First-principles data

DFT (r2SCAN) predicts that Co8Mn3Si5 [Pm-3m, cubic] has a distance between the nearest cobalt and silicon atoms of 2.36 Å and a distance between the nearest manganese and cobalt atoms of 2.43 Å.
DFT (r2SCAN) predicts that RhCoTi4 [P4/mmm, tetragonal] has an ε2^inter(0.5 eV) of 64, an ε2^inter(0.75 eV) of 43, an ε2^inter(1 eV) of 36, an ε2^inter(1.25 eV) of 36, an ε2^inter(1.5 eV) of 29 and an ε2^inter(2 eV) of 33.
r2SCAN+rVV10 predicts that ordered In0.875Al0.125Sb [F-43m, cubic] has a stiffness matrix element C11 of 68.1 GPa, a stiffness matrix element C12 of 36.9 GPa and a stiffness matrix element C44 of 30.8 GPa.
DFT (r2SCAN) gives Mo5W [C2/m, monoclinic] an ε1 at 633 nm of 3.8 and an optical dielectric constant (imaginary part, 633 nm) of 31.
DFT (r2SCAN) gives In2Zn9Ba3 [Immm, orthorhombic] an average Bader charge of Ba of 1.15 e, an average Bader charge of Zn of -0.35 e and an average Bader charge of In of -0.15 e.
hybrid DFT (HSE06) predicts that RbPbMn2Cl8 [P-3] has a computed minimum direct band gap of 0.72 eV and a computed band gap with SOC of 0.63 eV.
DFT (r2SCAN) predicts that Ti6Bi7BaO24 [P1, triclinic] has a VB effective density of states at 300 K of 8.8e+19 cm⁻³, an E(VB) − E(VB−1) in the spin channel of the valence-band maximum of 0.09 eV and an energy spacing ΔE between the α- and β-spin valence-band tops of 0.07 eV.
r2SCAN + spin-orbit coupling gives CeLiKS3 [P2_1/m, monoclinic] a valence-band spin-splitting energy of 0.00 meV, a coefficient α of the SOC-induced valence-band spin splitting of 0.00 eV Å, a conduction-band spin splitting of 0.00 meV and a spin-splitting coefficient α for conduction electrons of 0.00 eV Å.
DFT (r2SCAN) predicts that RbPuO5P [C2/c, monoclinic] has a c-axis hole mass mh,c of 2.3 mₑ.
hybrid DFT (HSE06) gives VU2Na3S6 [C2/m, monoclinic] a computed minimum direct band gap of 1.12 eV.
DFT (r2SCAN) gives Ga3AgPt4Ca2 [P-4m2, tetragonal] a Pt 5d PDOS per atom integrated over occupied states of 9.1, an EF-referenced center of mass of the occupied Pt 5d partial DOS of -3.42 eV, an Ag 4d PDOS per atom integrated over occupied states of 9.8, an EF-referenced center of mass of the occupied Ag 4d partial DOS of -5.00 eV, a Ga 4s PDOS per atom integrated over occupied states of 1.4 and an EF-referenced center of mass of the occupied Ga 4s partial DOS of -6.79 eV.
DFT (r2SCAN) gives ZrMn2Ge2 [I4/mmm] a smallest germanium–germanium separation d_min of 2.43 Å, a distance between the nearest manganese and germanium atoms of 2.43 Å and a distance between the nearest zirconium and germanium atoms of 2.93 Å.
DFT (r2SCAN) gives InPt2MgSr [I-4m2, tetragonal] an ε2^inter(0.5 eV) of 44, an ε2^inter(0.75 eV) of 27, an ε2^inter(1 eV) of 29, an ε2^inter(1.25 eV) of 19, an ε2^inter(1.5 eV) of 12 and an ε2^inter(2 eV) of 11.
DFT (r2SCAN) predicts that SnPd9Mn2 [P4/mmm, tetragonal] has a magnetic moment on the manganese atom of 4.17 Bohr magnetons.
DFT (r2SCAN) predicts that Ru4YLa [R3m, rhombohedral] has a volume per atom of 18.4 Å3/atom.
r2SCAN+U predicts that Ca3CuNi2P4O16 [C2/c, monoclinic] has a net spin moment of 0.00 Bohr magnetons per atom.
r2SCAN+rVV10 predicts that TlCsCl2 [R-3m, rhombohedral] has a CBM effective mass of 0.52 mₑ.
DFT (r2SCAN) predicts that RuNb2Ta [P4/mmm, tetragonal] has a ρλ product along the least favorable axis of 16.1 ×10⁻¹⁶ Ω m².
DFT (r2SCAN) gives Li2NaAsS4 [Pmn2_1, orthorhombic] a formation energy from the elements of -0.95 eV atom⁻¹.
DFT (r2SCAN) gives Ca3Si4 [P6_3/m, hexagonal] a convex hull distance ΔE_hull of 0.0 meV/atom, a cohesive energy (E_coh) of 4.09 eV atom⁻¹ and a density of 2.47 g/cm3.
r2SCAN+rVV10 predicts that Bi2Eu3S4F4 [I4/mmm, tetragonal] has a magnetization of 0.91 T and a degree of spin polarisation at the Fermi energy of 84 %. Measurements on Bi2Eu3S4F4 (I4/mmm) find a saturation moment per atom of 1.291 μB (polycrystal, saturation value of a Brillouin fit to M(H) at 5 K).
DFT (r2SCAN) predicts that Ir2CaO6 [P-31m, trigonal] has a mean Ir spin magnetic moment including the spin polarization it induces of 1.74 Bohr magnetons.
r2SCAN+U gives Mn2Rb3Cl2F5 [I4/mmm, tetragonal] an average Bader charge of Rb of 0.87 e, an average Bader charge of Mn of 1.61 e, an average Bader charge of Cl of -0.80 e and an average Bader charge of F of -0.85 e.
DFT (r2SCAN) gives Ag2Mg4La [P4_2/mnm, tetragonal] a reflectance at a wavelength of 450 nm of 66 %, a reflectance at a wavelength of 550 nm of 71 %, a reflectance at a wavelength of 633 nm of 71 % and a reflectance at a wavelength of 650 nm of 70 %.
DFT (r2SCAN) predicts that Ag2Pd6Mg [P4_2/mnm, tetragonal] has an average atomic basin volume of magnesium from Bader analysis of 5.5 Å³, an average atomic basin volume of palladium from Bader analysis of 16.9 Å³ and an average atomic basin volume of silver from Bader analysis of 16.3 Å³.
r2SCAN+rVV10 gives NaAB [Pbca, orthorhombic] a valence band DOS mass of 10 mₑ, a VB effective density of states at 300 K of 8.3e+20 cm⁻³ and an E(VB) − E(VB−1) of 0.00 eV.
DFT (r2SCAN) predicts that Fe3Ti2Sb2 [R3m, rhombohedral] has a g(EF) of 0.20 per eV per atom.
DFT (r2SCAN) predicts that ZnCu2Sc3 [P-3m1, trigonal] has a volume-normalized absorption cross section of a small nanosphere in water (400–700 nm) of 22 μm²/μm³ and a volume-normalized absorption cross section of a small nanosphere in water (700–1350 nm) of 11 μm²/μm³.
r2SCAN+rVV10 predicts that PdK2Br2Cl4 [I4/mmm, tetragonal] has an E(VB) − E(VB−1) of 0.00 eV.
r2SCAN+rVV10 gives NaSrI3 [P-6] a convex hull distance ΔE_hull of 104 meV/atom, a cohesive energy (E_coh) of 3.14 eV atom⁻¹, a density of 3.82 g/cm3 and a spin-orbit-corrected formation energy per atom of -1.635 eV atom⁻¹.
DFT (r2SCAN) gives In2TlMg3Gd3 [P-62m, hexagonal] a Gd 5d PDOS per atom integrated over occupied states of 2.2, an EF-referenced center of mass of the occupied Gd 5d partial DOS of -1.79 eV, a Gd 4f PDOS per atom integrated over occupied states of 7.0, an EF-referenced center of mass of the occupied Gd 4f partial DOS of -5.91 eV, a Tl 6s PDOS per atom integrated over occupied states of 1.5 and an EF-referenced center of mass of the occupied Tl 6s partial DOS of -7.45 eV.
DFT (r2SCAN) gives Cu2LaCaO5 [P4/mmm, tetragonal] a logarithmic derivative of the magnetic moment with respect to volume of 0.88 and a bulk modulus B of 141 GPa.